Formula, Symmetry, System, Method, Remark, Volume [Å³ per atom], measured
CaMgO4, P21/c, -, MACE-MPA-0 (machine-learned potential), -, 11.6, -
C6H2F4O2, P21/c, +1% biaxial strain in the (010) plane, HSE06+D3(BJ), -, 11.1, -
Hf2TiNi4Ge4, Immm, +0.8% uniaxial strain along [010], PBEsol, -, 14.2, -
V7Co, I4/mmm, -, HSE06, -, 12.5, -
COSe, R3m, at 4 GPa, PET-OMAD-S+D3(BJ) (machine-learned potential), -, 16.5, -
cesium manganese bromide, P63/mmc, +1% biaxial strain in the (0001) plane, r2SCAN, not the ground state, 34.0, unstrained CsMnBr3 (P63/mmc): volume 32.76 Å³/atom (diffraction)
SrMnAs, P4/nmm, at 4.5 GPa, PBEsol, -, 20.1, -
HfZrIr2Co2In2, P-4m2, -, r2SCAN, -, 16.4, -
Ta2Ni3PdAu2, C222, -, r2SCAN, -, 14.3, -
Pt2Ti3Si4, P3m1, -, HISS, -, 16.2, -
TiCoSi, F-43m, -, PBEsol, -, 13.9, -
Lu2SbTe, Fd-3m, -, PBEsol, -, 26.9, -
Ru2PtAl3, P4/mmm, -, PBEsol, -, 13.5, -
Ga2Al5Sb7, R3m, +2% biaxial strain in the (0001) plane, PBEsol, -, 30.0, -
C7H4BrNSe, P21, -, rVV10, -, 12.7, -
LaSr3Pd, I4mm, -, r2SCAN+SOC, -, 44.4, -
InAlWO6, P-31c, -1.2% biaxial strain in the (11-20) plane, MACE-MPA-0+D3(BJ) (machine-learned potential), -, 11.1, -
InAl3N2As2, Cmm2, -, BEEF-vdW, -, 17.4, -
Ag3Cd, Pm-3m, -, PET-OMAD-S (machine-learned potential), -, 17.3, -
SrZrN2, I-42d, at 1.5 GPa, PBEsol, -, 17.0, -
CCl3F3Sn, C2/m, -, r2SCAN+D3(BJ), -, 23.6, -
Zr4SnTe10, C2/m, -, r2SCAN+D3(BJ), -, 31.3, -
Y2Ga2Sn2N, I4/mmm, -, PET-MAD-S 1.6 (machine-learned potential), -, 21.1, -
Ba5SrLa2Cd8, I4/mmm, -, HSE12, -, 36.0, -
Ru3Pd3Al5Ge, Cmm2, -, r2SCAN, -, 13.7, -
CoAg2AuIn2, P3m1, -, PBEsol, -, 17.0, -
fluorite-type strontium chloride, -, -, LDA, -, 26.1, volume 28.30 Å³/atom (diffraction)
MgSnCl6, P312, -, r2SCAN+D3(BJ), -, 22.8, -
LaY3Hf4O14, R-3m, -1% biaxial strain in the (0001) plane, PBEsol, -, 12.9, -
indium beta-alumina (InAl11O17), -, +2% biaxial strain in the (10-10) plane, r2SCAN, -, 11.0, -
Fe5Al3, Cmmm, +0.75% uniaxial strain along [001], BEEF-vdW, doubtful, 11.9, -
Ag2CoSnS4, I-4, +0.5% biaxial strain in the (001) plane, r2SCAN, -, 22.6, -